Crystal, Symmetry, experiment, Method, Remark, Result
IrPd7, No. 225, -, TM, -, average DOS within approximately ±0.2 eV of the Fermi level 1.706 states/eV per atom
Nb3Ir, Pm-3n, volume 16.89 Å³/atom (diffraction), MACE-MPA-0 (machine-learned potential), -, mean atomic volume 17.4 Å3/atom
dhcp Pd, P63/mmc, -, optB88-vdW, doubtful, average DOS within approximately ±0.2 eV of the Fermi level 2.280 states/eV per atom
AgGeP3Si, No. 8, -, r2SCAN meta-GGA, -, "minimum optical phonon frequency ω_min at the Γ point (imaginary modes negative) 45.22 1/cm; lattice thermal conductivity at 300 K, averaged over x, y and z 11.26 W/(m·K); κl,avg (300 K, no isotope scattering) 11.49 W/(m·K)"